* calcium gadolinium oxoborate [Cm, monoclinic]: PBE (remark: in its own antiferromagnetic order) net magnetic moment 0.00 μB per atom
* corundum-type chromium sesquioxide: revPBE+D3 (remark: in its own antiferromagnetic order) net magnetic moment 0.00 μB per atom
* Tl<sub>3</sub>TaS<sub>4</sub> [I-43m, cubic]: PBE+D3 lattice constant a 7.664 Å [observed: a = 7.67 Å (diffraction)]
* double perovskite cesium sodium iron chloride [Fm-3m, cubic]: r2SCAN+D3 volume 27.2 Å³ per atom [observed: volume 27.64 Å³/atom (300 K, diffraction)]
* antifluorite rubidium(I) oxide: revTPSS formation energy -0.91 eV per atom [observed: formation enthalpy -330 kJ/mol, or -1.14 eV/atom (antifluorite, 298 K)]
* chalcopyrite silver aluminium diselenide: HSE06+D3 formation energy -0.70 eV per atom
* zircon terbium orthovanadate: revTPSS isotropic shear modulus 48.7 GPa, isotropic Young's modulus 130 GPa, isotropic Poisson's ratio 0.337, elastic constant C11 240 GPa, elastic constant C12 46.0 GPa, elastic constant C13 83.3 GPa [observed: C11 240 GPa, C12 55 GPa]
* hexagonal vanadium disilicide: PBEsol lattice constant a 4.523 Å, lattice constant c 6.319 Å [observed: a = 4.562 Å (hexagonal)]
* CsCl-type YAg: HSEsol volume 23.4 Å³ per atom [observed: volume 23.70 Å³/atom (diffraction)]
* gurimite (barium orthovanadate): HSE06 (remark: without LO-TO splitting) highest zone-center phonon frequency 899 cm⁻¹
* spinel mercury thioindate, on the r2SCAN structure: r2SCAN0 computed band gap 2.34 eV [observed: band gap 2.0 eV (spinel, 300 K, direct, optical)]
* Na6Si3OS8 [P21/c]: vdW-DF3-opt2 computed least direct gap 3.43 eV
* cubic CsPbCl3 [Pm-3m]: MS2 volume 36.2 Å³ per atom [observed: volume 35.22 Å³/atom (diffraction)]
* nickelous oxide [Fm-3m, cubic]: r²SCAN cohesive energy 4.90 eV per atom [observed: cohesive energy 219 kcal/mol]
* Na2W2O7 [Cmce]: PBE lattice constant a 7.282 Å, lattice constant b 12.123 Å, lattice constant c 15.060 Å [observed: a = 7.216, b = 11.899, c = 14.716 Å (diffraction, on the paper's own axes)]
* Co<sub>2</sub>MnGe [Fm-3m, cubic]: rev-vdW-DF2 volume 11.6 Å³ per atom